First-principles data

* OsO$_{2}$ (P2$_{1}$/c): GGA-PBEsol formation energy -0.98 eV atom⁻¹; vs measured: OsO2 (P42/mnm): formation enthalpy -295.8 kJ/mol (298.15 K, solid-electrolyte emf with DSC heat capacity)
* Cr$_{2}$MnB$_{4}$ (Immm): GGA-PBEsol formation energy -0.45 eV atom⁻¹
* NbVS2 (P21/m), no spin: r²SCAN formation energy -1.07 eV atom⁻¹
* BaScSb (P4/nmm): r²SCAN formation energy -0.96 eV atom⁻¹
* LuMgRhSn (F-43m): GGA-PBE formation energy -0.51 eV atom⁻¹
* LaPtAl (I4$_{1}$md): r²SCAN formation energy -1.05 eV atom⁻¹
* Zr$_{4}$Mn$_{5}$Co$_{7}$Ir$_{4}$ (I-4): r²SCAN formation energy -0.41 eV atom⁻¹
* Na$_{2}$Mn$_{3}$Cl$_{8}$ (R-3m): r2SCAN+U formation energy -1.78 eV atom⁻¹
* Tl$_{2}$Mg$_{3}$Te$_{4}$ (Ibam): r2SCAN+rVV10 formation energy -0.75 eV atom⁻¹
* Pb$_{2}$SeF$_{2}$ (P-3m1): r2SCAN+rVV10 formation energy -1.76 eV atom⁻¹
* Mn2CeSiN (Cmcm): r²SCAN formation energy -0.88 eV atom⁻¹
* NaTl$_{2}$CrO$_{4}$ (Imm2): r2SCAN+U formation energy -1.50 eV atom⁻¹
* LaCoTeO6 (P-31c): GGA-PBE formation energy -1.78 eV atom⁻¹
* HgZn$_{4}$Te$_{5}$ (I-4): HSEsol formation energy -0.52 eV atom⁻¹
* NaC$_{8}$ (P2/m): r2SCAN+rVV10 formation energy 0.03 eV atom⁻¹
* LuMgNiAl3 (Cmcm): GGA-PBE formation energy -0.46 eV atom⁻¹